DFT results

Formula; Space group; System; measured; Method; Remark; Net magnetic moment [μB per atom]
HfS₆TaV; P3m1; uniaxial strain ∥ [1-100]: +1%; -; DFT (PBE); -; 0.1
FeMoNi; P2₁/m; -; -; DFT (PBE); -; 0.0
CrHfN₃Ti; Imm2; -; -; DFT (PBEsol); -; 0.3
Co₅Fe₈Pd₃; Cmm2; under biaxial strain of +3% in the (001) plane; -; DFT (PBE); -; 2.0
GdNi₅; P6/mmm; uniaxial strain ∥ [11-20]: +3%, transverse dimensions constant; unstrained GdNi5 (CaCu5 type, P6/mmm): saturation moment per atom = 1.02 μB; LDA+U; -; 1.0
GeNiP₂Se₆; C2; using the NiP₂SnSe₆ cell parameters; -; vdW-DF-C09; -; 0.2
FeO₃Ti; R3c; using the ScFeO₃ cell parameters; -; HSE06 hybrid DFT; -; 0.8
Se₄TaV; P-6m2; under biaxial strain of -3% in the (0001) plane; -; PBE+D3(BJ); -; 0.2
Li2MnCoAs2; P-4m2; -; -; DFT (PBEsol); doubtful; 0.3
CoFeMnPt; P4mm; -; -; DFT (PBE); -; 2.1
BiFeO₃; C2/m; -; BiFeO3 (perovskite): saturation moment per atom = 0.01 μB (in a saturating field, 5 K, weak ferromagnetism of canted antiferromagnet, epitaxial film, SQUID magnetometry); DFT (PBEsol); not the ground state; 0.6
MnPS₃; -; 2D slab; -; PBEsol+U; not the ground state; 1.0
CuGaO₆Ti₂; P4/mmm; -; -; r2SCAN meta-GGA; -; 0.0
Co₄Fe₃Pd₄Pt; Pmm2; under biaxial strain of -1.5% in the (010) plane; -; r2SCAN meta-GGA; -; 1.5
CuNi; Pmmn; -; -; DFT (PBE); -; 0.1
O₆RuSnSr₂; I4/m; -; -; DFT (PBEsol); -; 0.2
Fe₃Se₄; C2/m; -; saturation moment per atom = 0.1286 μB (powder, experimental value quoted from Lambert-Andron 1969); r2SCAN meta-GGA; -; 0.6
FeNiPdPt; Pmmm; under biaxial strain of -2.4% in the (100) plane; -; DFT (PBEsol); -; 1.1
As₂KMn₂O₈; R-3; -; -; r2SCAN meta-GGA; -; 0.7
V3Mn3Sn2; Pm; +2% uniaxial strain along [010], other dimensions held; -; DFT (PBE); doubtful; 0.6
CoCu; I41/amd; -; -; vdW-DF-cx; -; 0.8
FeIrNiPt; P2/m; -; -; r2SCAN meta-GGA; not the ground state; 1.2
FeBiBr; Pmn21; on the lattice of FeBiI; -; DFT (PBEsol); -; 0.7
ErGa₂; P6/mmm; under biaxial strain of +0.5% in the (10-10) plane; -; SCAN; -; 1.0